* ordered Ga0.5Al0.5Se0.5S0.5 in No. 186, start: r²SCAN: G0W0@r2SCAN minimum direct gap from r²SCAN-based G₀W₀ 3.45 eV, Eg,dir − Eg (G0W0 on r2SCAN) 0.74 eV
* Hf2GeSeS4 in R3m, start: r²SCAN: G0W0@r2SCAN minimum direct gap from r²SCAN-based G₀W₀ 2.18 eV, Eg,dir − Eg (G0W0 on r2SCAN) 0.68 eV
* In2GaAs3 in Imm2, start: r²SCAN: G0W0@r2SCAN minimum direct gap from r²SCAN-based G₀W₀ 0.49 eV, Eg,dir − Eg (G0W0 on r2SCAN) 0.00 eV
* 1T-SnSe2 in P-3m1, start: r²SCAN: G0W0@r2SCAN minimum direct gap from r²SCAN-based G₀W₀ 1.96 eV, Eg,dir − Eg (G0W0 on r2SCAN) 0.49 eV; vs experimental value: smallest direct gap 1.62 eV (CdI2 type (C6), direct transition, optical absorption)
* ordered In0.5Ga0.5Te in No. 58, start: r²SCAN: G0W0@r2SCAN minimum direct gap from r²SCAN-based G₀W₀ 1.74 eV, Eg,dir − Eg (G0W0 on r2SCAN) 0.00 eV
* calcium oxide, start: r²SCAN: G0W0@r2SCAN minimum direct gap from r²SCAN-based G₀W₀ 6.90 eV, Eg,dir − Eg (G0W0 on r2SCAN) 0.45 eV; vs experimental value: smallest direct gap 7.08 eV (assigned to Γ though others put the least direct gap at X, at an unstated temperature)